Al4PAsSb2 (Cm), -3% uniaxial strain along [001]
functional: PBEsol
directional harmonic mean hole mass ⟨1/m_h*⟩⁻¹: 0.228 m_e
strain energy: 6.518 meV per atom
uniaxial tensile stress (negative in compression): -2.680 GPa

Ba3SrNb2O9 (P-3m1), +6.75% shear strain between [0001] and [11-20]
functional: MGGAC
remark: doubtful
directional harmonic mean hole mass ⟨1/m_h*⟩⁻¹: 2.124 m_e

α-cristobalite germania (P41212), strained +2.4% in shear between [100] and [001]
functional: HSE06
calculated E_g: 5.54 eV
experimental value: unstrained GeO2 (rutile, P42/mnm): band gap = 4.68 eV (10 K, optical absorption)

triclinic copper(II) tungstate (P-1), at 3 GPa
functional: r2SCAN
longest O bond length in the first coordination shell: 2.051 Å
volumetric strain: -2.922 %

VSn2S4Se2 (C2/m), using the TaSn2S4Se2 cell parameters
functional: PBEsol+DMFT
largest screened d-shell local moment in the paramagnetic phase: 1.196 μ_B
instantaneous d-shell moment (maximum over sites): 2.004 μ_B
ratio of the quasiparticle effective mass to the band mass: 1.996

Mg2MnSe3 (Imm2), at 2 GPa
functional: MS2
electron effective mass m*: 0.99 m_e

Fe5WSi4 (P4/mmm)
functional: PBEsol
D(E) averaged from about 0.2 eV below to about 0.2 eV above E_F: 0.315 states/eV per atom
G_Hill: 145.2 GPa
Hill-averaged Young's modulus: 370.3 GPa
c11: 508.9 GPa
c12: 142.9 GPa
c13: 173.5 GPa

RbLi2SbCl6 (R-3)
functional: SevenNet-l3i5 (machine-learned potential)
G_Hill: 6.44 GPa
Hill-averaged Young's modulus: 16.66 GPa
c11: 28.20 GPa
c12: 10.25 GPa
c13: 7.15 GPa
c33: 19.08 GPa

TiS2 (titanium(IV) sulfide) (R-3m), at 2 GPa
functional: rev-vdW-DF2
calculated E_g: 0.00 eV
experimental value: TiS2 (C6 (CdI2 type), P-3m1) at ambient pressure: optical gap = 0.7 eV (298 K, near-stoichiometric, slightly Ti-rich)

Hf5ZrC2P2 (Amm2), biaxially strained by +1.5% in the (100) plane
functional: PBEsol
D(E) averaged from about 0.2 eV below to about 0.2 eV above E_F: 0.365 states/eV per atom
strain energy: 7.449 meV per atom
average in-plane normal stress (+ tensile, − compressive): 4.926 GPa

Pd4Zn5 (I4/mmm)
functional: PET-OMat-S (machine-learned potential)
remark: without LO-TO splitting
highest optical phonon frequency at Γ: 197 cm^-1

simple cubic phosphorus, at 2.5 GPa
functional: HSE06+D3(BJ)
mean atomic volume: 13.2 Å³/atom
experimental value: P (Cmce) at ambient pressure: volume = 19.03 Å³/atom (293 K, diffraction)